intermetallic SrCu7Zn5 in #44 | DFT (r2SCAN) | states at the Fermi level: 0.31 per eV per atom
sodium nickel platinum oxide Na2NiPtO4 in #10 | r²SCAN+U | field gradient Vzz (Ni): 4.82 ×10²¹ V/m² | field gradient's asymmetry (Ni): 0.02 | quadrupole coupling size (Ni): 18.9 MHz | highest NQR line (Ni): 9.45 MHz
Fr4CmO4 in #12 | r²SCAN+rVV10 | hole mass (along b): 2.6 m_e | hole mass (at 2° from a): 24 m_e
intermetallic MnNi4Au in #216 | DFT (r2SCAN) | nearest neighbours (Ni–Ni): 2.35 Å | nearest neighbours (Mn–Ni): 2.76 Å | nearest neighbours (Ni–Au): 2.76 Å
Sm3NbO4S3 in #33 | DFT (r2SCAN) | volume: 16.7 Å³ per atom [experiment: volume = 16.56 Å³/atom (diffraction)]
Y3Si2 in Immm | DFT (r2SCAN) | states at the Fermi level: 0.61 per eV per atom
intermetallic Li4Tl3Sn in #139 | DFT (r2SCAN) | mean Bader charge (Li): 0.87 e | mean Bader charge (Tl): -0.77 e | mean Bader charge (Sn): -1.15 e
francium copper chloride FrCuCl3 in #15 | r²SCAN+rVV10 | calculated least direct gap: 0.93 eV | calculated band gap with spin-orbit coupling: 0.87 eV
potassium zirconium iridium oxide K2ZrIrO6 in #225 | hybrid DFT (HSE06) | calculated band gap: 0.70 eV
lanthanum nickel iridium antimonide La2Ni4IrSb3 in #115 | DFT (r2SCAN) | sizes of spin moments (with spin-orbit coupling, Ir): 0.44 μB
ordered CaGe0.5Si0.5 in #38 | DFT (r2SCAN) | permittivity at 633 nm (ε1): 13 | permittivity at 633 nm (ε2): 6.2
Cs4EuSn3Se9 in R3 | r²SCAN+rVV10 | net moment: 0.41 μB per atom
C4H6MnN6O3 in #14 | hybrid DFT (HSE06) | calculated band gap: 4.86 eV
CaCo4(TeO3)4Cl2 in #15 | r²SCAN+U+rVV10 | electron mass (along b): 2.8 m_e | electron mass (at 8° from c): 3.0 m_e | electron mass (at 8° from the normal to the bc plane): 8.2 m_e
Sc2MnAg in P4/mmm | DFT (r2SCAN) | resistivity times mean free path along worst axis: 11.8 ×10⁻¹⁶ Ω m² | spin polarisation of current: 47 %
holmium cobalt carbide HoCoC2 in #38 | DFT (r2SCAN) | electrons per atom (filled shells, Ho 5d): 2.0 | band centre from the Fermi level (filled shells, Ho 5d): -3.98 eV | electrons per atom (filled shells, Co 3d): 7.8 | band centre from the Fermi level (filled shells, Co 3d): -1.87 eV | electrons per atom (filled shells, C 2p): 3.3 | band centre from the Fermi level (filled shells, C 2p): -5.21 eV